Calculated properties

DFT (PBEsol) run on lead tin tantalum oxide Pb₄Sn₂Ta₂O₁₃ (Imm2) finished: formation energy = -1.97 eV per atom
rigid-ion Morse (force field) run on SnSi₂O₆ (C222), +1.6% (001) biaxial strain finished: ΔE vs. the undeformed cell = 2.513 meV/atom, average in-plane stress (tensile positive) = 1.492 GPa
r2SCAN meta-GGA run on Sc5YN6 (C2/m) finished: cell volume per atom = 12.0 Å3/atom
rVV10 run on niobium tungsten sulfide NbW₃S₈ (Pmm2), +3.6% (010) biaxial strain finished: electronic DOS in a window of about ±0.4 eV centered on the Fermi energy = 0.216 states/eV per atom
LDA (VWN) run on 2H-tungsten disulfide (P6₃/mmc) finished: CBM effective mass = 0.52 m_e
PW91 run on Pt₃PdGeSi₃ (Pm), at 16 gigapascals finished: electronic DOS in a window of about ±0.2 eV centered on the Fermi energy = 0.235 states/eV per atom
DFT (PBE) run on potassium copper chloride KCuCl₂ (P4/mmm) finished: ρ = 2.942 g/cm³, average nearest-neighbor distance = 2.884 angstrom, unit-cell edge length a = 4.121 angstrom, lattice parameter c = 5.768 angstrom, average distance from the K site to its 6 nearest neighbors = 2.904 angstrom
DFT-LDA run on scacchite (manganese chloride) (R3̄m) (remark: not the ground state) finished: cell volume per atom = 20.1 Å3/atom
DFT (PBEsol) run on Mg₂GeSiN₄ (P2₁), -1% (010) biaxial strain finished: cell volume per atom = 11.0 Å3/atom
DFT (PBE) run on ZrSnS4, sheet, +2% uniaxial strain in its plane, at right angles to a shortest lattice vector, other dimensions held (remark: doubtful: the gap is so narrow that the bands may be inverted) finished: CBM effective mass = 0.41 m_e
DFT (PBE) run on Sr2SbF (P4/mmm) finished: cell volume per atom = 30.3 Å3/atom
r2SCAN meta-GGA run on zinc-blende manganese mononitride, -2% (110) biaxial strain (remark: without LO-TO splitting) finished: highest-frequency Γ mode without LO–TO splitting = 602 cm-1
r2SCAN meta-GGA run on Ga₂AlAs₂Sb (P3m1), uniaxial strain ε = +1.5% along [112̄0] finished: calculated Eg (direct) = 0.160 eV
r2SCAN meta-GGA run on copper(II) chloride (CuCl₂), atomically thin sheet, uniaxial strain of +3% in the sheet plane, transverse to the shortest primitive vector (remark: doubtful) finished: ionisation energy = 7.07 eV
DFT (PBEsol) run on ZrTi2N3 (P-3m1) (remark: without LO-TO splitting) finished: highest-frequency Γ mode without LO–TO splitting = 590 cm-1
DFT (PBE) run on MgAl₂SiO₆ (P6̄m2) finished: formation energy = -2.49 eV per atom
rev-vdW-DF2 run on iron zinc telluride FeZnTe₂ (P4̄m2), uniaxial ε_[110] = +3.6%, ε⊥ = 0 finished: largest local spin magnetic moment μ_spin = 2.759 Bohr magnetons, ΔE vs. the undeformed cell = 3.154 meV/atom, axial stress under uniaxial loading (tensile positive) = 1.130 GPa
DFT (PBEsol) run on NaLiAg₂In₄S₈ (C2) finished: CBM effective mass = 0.17 m_e
DFT (PBEsol) run on NbTi₃Si₃Ge (Pm) finished: unit-cell edge length a = 4.407 angstrom, unit-cell parameter b = 3.580 angstrom, lattice parameter c = 7.533 angstrom, ρ = 5.498 g/cm³, average nearest-neighbor distance = 2.577 angstrom, β (conventional cell) = 91.79 deg
AM05 run on HfMoN2 (P-6m2) (remark: doubtful) finished: ⟨vF⟩ = 2.772 10⁵ m/s
PBEsol+U run on rhombohedral BTO (R3m) finished: cell volume per atom = 12.7 Å3/atom [experiment: volume = 12.84 Å³/atom (diffraction)]
DFT (PBEsol) run on AuLi₂AsTe₄ (P4̄2m), -1.6% (110) biaxial strain finished: unit-cell edge length a = 6.185 angstrom, lattice parameter c = 6.128 angstrom, ρ = 5.643 g/cm³, average nearest-neighbor distance = 2.655 angstrom, smallest first-neighbour distance of gold = 2.673 angstrom, maximum distance from Au to its first-shell neighbors = 2.688 angstrom
WC run on Tl₃Mg intermetallic (P6₃/mmc) finished: calculated energy band gap = 0.00 eV
r²SCAN+rVV10 run on rhombohedral chromium tribromide, -0.5% (0001) biaxial strain finished: CBM effective mass = 1.93 m_e